orthorhombic Mo2C, -3% [100] uniaxial strain by PBE → density of states N(E) averaged over approximately E_F ± 0.4 eV 0.556 states/eV per atom, strain-induced change in total energy 11.45 meV/atom, applied uniaxial stress (σ > 0 for tension) -9.823 GPa
Ba2 O9 Pb3 Sr1 in Pm by rVV10+U → density of states N(E) averaged over approximately E_F ± 0.4 eV 0.409 states/eV per atom
Co3 Ni2 Si10 in R-3m, -3% strain along [1-100], no Poisson relaxation by LDA → density of states N(E) averaged over approximately E_F ± 0.4 eV 0.227 states/eV per atom
N3 Ta1 W2 in P-62c, under biaxial strain of -1.2% in the (0001) plane by PBEsol → density of states N(E) averaged over approximately E_F ± 0.4 eV 0.421 states/eV per atom, strain-induced change in total energy 7.475 meV/atom, ⟨σ_∥⟩ (tension positive) -9.991 GPa
Au1 Cu3 Sn4 in P-6m2, shear strain of +1.8% between the [1-100] and [0001] directions by PBEsol → density of states N(E) averaged over approximately E_F ± 0.4 eV 0.341 states/eV per atom, strain-induced change in total energy 0.909 meV/atom, τ_shear 0.838 GPa
Co12 Ta1 Ti3 in R-3m by PBEsol → density of states N(E) averaged over approximately E_F ± 0.4 eV 1.198 states/eV per atom
Pt4 S3 Se3 Te2 in Pm, +0.8% [010] uniaxial strain by PBEsol → density of states N(E) averaged over approximately E_F ± 0.4 eV 0.243 states/eV per atom, strain-induced change in total energy 0.514 meV/atom, applied uniaxial stress (σ > 0 for tension) 1.022 GPa
C5 Si7 in P3m1, at 4.5 GPa by PBEsol (remark: doubtful: the k-mesh, or the interpolation on it, may be too coarse) → density of states N(E) averaged over approximately E_F ± 0.4 eV 0.209 states/eV per atom
N3 Nb1 Ta1 Zr1 in C2/c, +0.5% [001] uniaxial strain by PBE → density of states N(E) averaged over approximately E_F ± 0.4 eV 0.347 states/eV per atom, strain-induced change in total energy 0.290 meV/atom, applied uniaxial stress (σ > 0 for tension) 1.593 GPa
L10 PtFe by r2SCAN → density of states N(E) averaged over approximately E_F ± 0.4 eV 0.695 states/eV per atom, largest local magnetic moment (spin contribution) 3.250 μB; vs observed: ordered moment 2.8 μB (for Fe, by neutron diffraction, on a bulk sample)
Fe2Co6NiSi3 in I4/mmm, +2% uniaxial strain along [100], other dimensions held by PBEsol → density of states N(E) averaged over approximately E_F ± 0.4 eV 0.894 states/eV per atom, spin polarisation in the vicinity of the Fermi level -45.28 %, largest local magnetic moment (spin contribution) 2.725 μB, applied uniaxial stress (σ > 0 for tension) 7.381 GPa
C3 Ge1 Si8 in Cm by PBE → density of states N(E) averaged over approximately E_F ± 0.4 eV 0.117 states/eV per atom
HfTi7Si8 in Cm by PBE → density of states N(E) averaged over approximately E_F ± 0.4 eV 0.403 states/eV per atom
C1 Ge2 Mn2 Y1 in P4/mmm, antiferromagnetic order between adjacent (001) planes by PBE → density of states N(E) averaged over approximately E_F ± 0.4 eV 0.672 states/eV per atom, largest local magnetic moment (spin contribution) 0.657 μB, energy relative to the FM-initialized state 3.68 meV per Mn atom
MnFe2Pd4Pt5 in Pmm2 by WC → density of states N(E) averaged over approximately E_F ± 0.4 eV 0.881 states/eV per atom, spin polarisation in the vicinity of the Fermi level -19.48 %, largest local magnetic moment (spin contribution) 3.743 μB
Nb1 O4 V1 in Pmn21, +2.25% strain along [010], no Poisson relaxation by PBEsol → density of states N(E) averaged over approximately E_F ± 0.4 eV 0.432 states/eV per atom, spin polarisation in the vicinity of the Fermi level 66.82 %, largest local magnetic moment (spin contribution) 1.628 μB, strain-induced change in total energy 4.063 meV/atom, applied uniaxial stress (σ > 0 for tension) 5.604 GPa
Cu4 O3 in I41/amd by PBE → density of states N(E) averaged over approximately E_F ± 0.4 eV 0.447 states/eV per atom, spin polarisation in the vicinity of the Fermi level 3.93 %, largest local magnetic moment (spin contribution) 0.286 μB; vs observed: ordered moment 0.46 μB (for Cu, on Cu²⁺, the only magnetic site, by neutron diffraction, on a natural single crystal)
Cr1 N3 Nb1 W1 in R32 by LDA → density of states N(E) averaged over approximately E_F ± 0.4 eV 0.564 states/eV per atom, spin polarisation in the vicinity of the Fermi level 17.18 %, largest local magnetic moment (spin contribution) 0.684 μB
C1 N2 Zr3 in C2/m, C2/m ordering, 56% unlike pairs by r2SCAN → density of states N(E) averaged over approximately E_F ± 0.4 eV 0.266 states/eV per atom, configurational energy relative to the ordered C2/m structure containing 50% unlike pairs 1.192 meV/atom
Ni1 Pt1 Si2 in Pm by PBEsol → density of states N(E) averaged over approximately E_F ± 0.4 eV 0.287 states/eV per atom
orthorhombic WTe2, shear strain of +1.5% between the [010] and [100] directions by vdW-DF-cx → density of states N(E) averaged over approximately E_F ± 0.4 eV 0.297 states/eV per atom
Mo2 Nb1 S8 Ta1 in Pm, -3.6% strain along [010], no Poisson relaxation by rev-vdW-DF2 → density of states N(E) averaged over approximately E_F ± 0.4 eV 0.507 states/eV per atom
Au1 In1 O1 in Cmme by LDA+U → density of states N(E) averaged over approximately E_F ± 0.4 eV 0.136 states/eV per atom
Pb3C2Ge in P3m1 by revTPSS → density of states N(E) averaged over approximately E_F ± 0.4 eV 0.253 states/eV per atom
Fe3 Ge5 Hf1 Mn3 Si1 in P2, under biaxial strain of +1.6% in the (100) plane by PBEsol → density of states N(E) averaged over approximately E_F ± 0.4 eV 0.680 states/eV per atom, spin polarisation in the vicinity of the Fermi level -22.86 %, largest local magnetic moment (spin contribution) 1.879 μB, strain-induced change in total energy 7.693 meV/atom, ⟨σ_∥⟩ (tension positive) 5.716 GPa
Mo2 Nb1 Re1 S8 in P-6m2, under biaxial strain of -1.5% in the (0001) plane by LDA → density of states N(E) averaged over approximately E_F ± 0.4 eV 0.413 states/eV per atom, largest local magnetic moment (spin contribution) 0.000 μB
Co1 Ni1 Ru2 Si8 in Cm, -2% [010] uniaxial strain by PBEsol → density of states N(E) averaged over approximately E_F ± 0.4 eV 0.280 states/eV per atom, strain-induced change in total energy 2.416 meV/atom, applied uniaxial stress (σ > 0 for tension) -2.723 GPa
Br1 P1 Ru2 S2 in P21, under biaxial strain of +0.75% in the (001) plane by PBEsol (remark: doubtful: the average over energy may be far from the value at the Fermi level itself, and can even change the other way) → density of states N(E) averaged over approximately E_F ± 0.4 eV 0.215 states/eV per atom
Sn3PbGe4Si4 in Cm by vdW-DF-C09 → density of states N(E) averaged over approximately E_F ± 0.4 eV 0.058 states/eV per atom
Ce2 Nb1 O8 V1 in I-4 by optB88-vdW (remark: doubtful) → density of states N(E) averaged over approximately E_F ± 0.4 eV 0.764 states/eV per atom, spin polarisation in the vicinity of the Fermi level 88.12 %
Hf1 Te8 Ti2 Zr1 in P2/m by r²SCAN+D3(BJ) (remark: doubtful) → density of states N(E) averaged over approximately E_F ± 0.4 eV 0.311 states/eV per atom
Co1 Fe1 Pt2 in Cmmm, shear strain of +3% between the [001] and [010] directions by PBEsol → density of states N(E) averaged over approximately E_F ± 0.4 eV 0.992 states/eV per atom, spin polarisation in the vicinity of the Fermi level -46.96 %, largest local magnetic moment (spin contribution) 2.955 μB, strain-induced change in total energy 5.139 meV/atom, τ_shear 4.163 GPa